DFT results

## ScInAl2O6 (space group P-3m1)
PBEsol results
elastic modulus C13: 143.8 GPa
elastic modulus C33: 314.8 GPa
elastic modulus C44: 124.4 GPa
Hill-averaged Poisson ratio: 0.292
polycrystalline longitudinal sound velocity: 8.274 km/s
polycrystalline transverse sound velocity: 4.483 km/s

## GeSb2Se2Te2 (space group I-4m2)
SevenNet-0 (machine-learned potential) results
E_form: -0.11 eV per atom

## CaSrSn2O6 (space group P4/mmm)
PBEsol results
remark: doubtful
harmonic average of the effective mass of holes over crystal directions: 1.002 m_e

## RuNiAl2 (space group P4/mmm), -1.5% strain applied along the [100] axis
PET-OMat-S (machine-learned potential) results
remark: without LO-TO splitting
highest phonon wavenumber at q = 0 (without LO–TO splitting): 376 1/cm

## PbSi4CGe4 (space group Imm2), +2% (001) biaxial strain
RPBE results
DOS within ~0.2 eV of E_F: 0.115 states/eV per atom

## Ca2CdSnS4 (space group P4/mmm), keeping the Ca2CdZnS4 lattice
PBE results
DOS within ~0.2 eV of E_F: 0.086 states/eV per atom

## defect chalcopyrite HgIn2Te4 (space group I-4)
PET-OMAD-S (machine-learned potential) results
V/N: 34.3 A^3/atom
lab value: volume = 33.81 Å³/atom (diffraction)

## Cs2Pb2Br3Cl3 (space group R-3m), +2% biaxial strain in the (0001) plane
rev-vdW-DF2 results
V/N: 40.6 A^3/atom

## In3Ga2AlP6 (space group P3m1)
PBEsol results
V/N: 22.7 A^3/atom

## Ta3V3GaGe (space group R3), +1.5% biaxial strain in (10-10), no Poisson relaxation
PBEsol results
calculated VBM–CBM gap: 0.00 eV

## GeSb2Se4, sheet
LDA results
remark: doubtful
E_vac − E_CBM: 4.98 eV

## Re2S3Se (space group P3m1), at 1.5 GPa
r2SCAN+D3(BJ) results
DOS within ~0.2 eV of E_F: 0.871 states/eV per atom

## alpha-B6O, -1.6% strain applied along the [1-100] axis
PBEsol results
mean ε_trans: 0.257 %

## MoSeTe (space group R3m), +2% biaxial strain in the (0001) plane
LDA results
ΔE vs. the undeformed cell: 9.605 meV atom⁻¹
average in-plane stress (tensile positive): 3.555 GPa

## NbTiSi2 (space group Cmmm)
PET-OMAD-S (machine-learned potential) results
E_form: -0.50 eV per atom

## Tl3SbTe3 (space group R3m)
MACE-MPA-0 (machine-learned potential) results
remark: doubtful: it relaxed to a cell whose proportions differ from the given one's by over 8%
E_form: -0.25 eV per atom